First-principles data

1. NiSb2F12 (P-1): r²SCAN+U+rVV10 net magnetization 0.0 μB per atom
2. bcc Fe (Im-3m): DFT-r2SCAN net magnetization 2.6 μB per atom; vs experimental value: saturation moment per atom 2.2 μB (bulk)
3. NaFe(SeO4)2 (C2/m): r²SCAN+U net magnetization 0.0 μB per atom
4. AgFeP2O7 (P21/c): r²SCAN+U net magnetization 0.0 μB per atom
5. La2Co2O3Se2 (I4/mmm): DFT-r2SCAN net magnetization 0.0 μB per atom
6. strontium iron niobium oxide Sr2FeNbO6 (P21/c): r²SCAN+U net magnetization 0.0 μB per atom
7. silver magnesium fluoride Ag3Mg4F12 (Im-3): DFT-r2SCAN net magnetization 0.1 μB per atom
8. CrWO4 (Cmmm): r²SCAN+U net magnetization 0.7 μB per atom
9. barium zinc fluoride BaZnF5 (Immm): DFT-r2SCAN net magnetization 0.1 μB per atom
10. Cr3(P2O7)2 (P-1): r²SCAN+U net magnetization 0.1 μB per atom
11. Y5Ge2O12 (C2/m): DFT-r2SCAN net magnetization 0.1 μB per atom
12. Sc5NCl8 (C2/m): DFT-r2SCAN net magnetization 0.0 μB per atom
13. FeN (F-43m): DFT-r2SCAN net magnetization 0.0 μB per atom
14. CaMnTeO6 (P312): r²SCAN+U net magnetization 0.0 μB per atom
15. strontium manganese titanium oxide Sr3MnTi2O9 (P-3m1): r²SCAN+U net magnetization 0.0 μB per atom
16. Fe(BF4)F (C2/c): r²SCAN+U net magnetization 0.0 μB per atom
17. zinc chromium nitride Zn2CrN3 (Cmc21): DFT-r2SCAN net magnetization 0.2 μB per atom
18. RbVP2S7 (C2): r²SCAN+rVV10 net magnetization 0.0 μB per atom
19. magnesium iridium oxide MgIrO4 (Pnc2): DFT-r2SCAN net magnetization 0.0 μB per atom
20. V3Si2O8 (Pc): r²SCAN+U net magnetization 0.0 μB per atom
21. CaNiOTe (P21/m): DFT-r2SCAN net magnetization 0.0 μB per atom
22. KBaFeO3 (Cmce): r²SCAN+U net magnetization 0.0 μB per atom
23. barium calcium cobalt oxide Ba2CaCo2O6 (R-3m): r²SCAN+U net magnetization 0.0 μB per atom
24. hexagonal FeGe (P6/mmm): DFT-r2SCAN net magnetization 0.0 μB per atom; vs experimental value: FeGe (cubic B20, P213): saturation moment per atom 0.5 μB
25. Rb2NpO2Br4 (C2/m): r²SCAN+rVV10 net magnetization 0.0 μB per atom
26. actinium bismuth iridium oxide Ac2BiIrO8 (P-1): DFT-r2SCAN net magnetization 0.0 μB per atom
27. strontium manganese tantalum oxide Sr3MnTa2O9 (P-3m1): r²SCAN+U net magnetization 0.0 μB per atom
28. Sr4NiRe2O12 (R-3m): r²SCAN+U net magnetization 0.1 μB per atom
29. BaFeTeO6 (P312): r²SCAN+U net magnetization 0.4 μB per atom
30. double perovskite Sr2CeIrO6: DFT-r2SCAN net magnetization 0.1 μB per atom
31. calcium cobalt manganese oxide Ca3CoMnO6 (C2/c): r²SCAN+U net magnetization 0.0 μB per atom
32. Ti3NbO8 (C2/m): r²SCAN+U net magnetization 0.0 μB per atom